Calculated properties

rhombohedral V<sub>3</sub>Mo<sub>2</sub> [No. 166] (uniaxial [0001] strain of -2.25%) was studied in r²SCAN (remark: without LO-TO splitting), where its highest optical phonon frequency at Γ equals 276 cm⁻¹. Within MACE-MPA-0+D3(BJ) (machine-learned potential), orthorhombic Ba<sub>2</sub>SrO<sub>3</sub> [No. 71] (remark: without LO-TO splitting) is found to have a highest optical phonon frequency at Γ of 314 cm⁻¹. Within PET-OMat-S (machine-learned potential), rhombohedral Hg<sub>4</sub>Zn<sub>3</sub>Se<sub>2</sub>Te<sub>5</sub> [No. 160] (remark: without LO-TO splitting) is found to have a highest optical phonon frequency at Γ of 200 cm⁻¹. Within GGA-PBEsol, monoclinic W<sub>7</sub>Ru [No. 12] (remark: without LO-TO splitting) is found to have a highest optical phonon frequency at Γ of 219 cm⁻¹. Within MACE-MPA-0 (machine-learned potential), CuAu-type CuInS<sub>2</sub> (biaxially strained by +2% in the (100) plane) (remark: without LO-TO splitting) is found to have a highest optical phonon frequency at Γ of 275 cm⁻¹. In experiments on unstrained CuInS2 (I-42d), the highest zone-centre phonon is 328 cm⁻¹ (infrared spectroscopy). Within r²SCAN, CdHg3ZnSe5 [Imm2] (remark: without LO-TO splitting) is found to have a highest optical phonon frequency at Γ of 201 cm⁻¹. orthorhombic ZrCuPdAu [No. 47] was studied in GGA-PBEsol (remark: without LO-TO splitting), where its highest optical phonon frequency at Γ equals 180 cm⁻¹. Zr3S5Se [R3] was studied in r2SCAN+rVV10 (remark: without LO-TO splitting), where its highest optical phonon frequency at Γ equals 323 cm⁻¹. rhombohedral In<sub>4</sub>Al<sub>3</sub>P<sub>2</sub>Sb<sub>5</sub> [No. 160] (fixed In<sub>4</sub>Al<sub>3</sub>As<sub>2</sub>Sb<sub>5</sub> cell) was studied in GGA-PBEsol (remark: without LO-TO splitting), where its highest optical phonon frequency at Γ equals 398 cm⁻¹. orthorhombic GdScO<sub>3</sub> was studied in HSE (remark: without LO-TO splitting), where its highest optical phonon frequency at Γ equals 669 cm⁻¹. Measurements on it find a highest zone-centre phonon of 669 cm⁻¹ (single crystal, polarized Raman scattering at room temperature). hexagonal SiSn [No. 187] (biaxially strained by +2% in the (0001) plane) was studied in GGA-PBEsol (remark: without LO-TO splitting), where its highest optical phonon frequency at Γ equals 428 cm⁻¹. Within r2SCAN+D3(BJ), monoclinic MgSnO<sub>3</sub> [No. 11] (biaxially strained by -3% in the (001) plane) (remark: without LO-TO splitting) is found to have a highest optical phonon frequency at Γ of 793 cm⁻¹. ZrHfIr6 [P4/mmm] was studied in GGA-PBEsol (remark: without LO-TO splitting), where its highest optical phonon frequency at Γ equals 221 cm⁻¹. rhombohedral MgCu<sub>2</sub>Zn<sub>2</sub>O<sub>5</sub> [No. 160] (fixed MgCd<sub>2</sub>Zn<sub>2</sub>O<sub>5</sub> cell) was studied in r²SCAN (remark: without LO-TO splitting), where its highest optical phonon frequency at Γ equals 479 cm⁻¹. trigonal In<sub>2</sub>Ga<sub>2</sub>Sb<sub>3</sub>As [No. 156] (+3% (0001) biaxial strain, out-of-plane dimension fixed) was studied in PET-MAD-S 1.6 (machine-learned potential) (remark: without LO-TO splitting), where its highest optical phonon frequency at Γ equals 211 cm⁻¹. Within HSE, La3FeBi [R3m] (+2% biaxial strain in the (0001) plane) (remark: without LO-TO splitting) is found to have a highest optical phonon frequency at Γ of 138 cm⁻¹.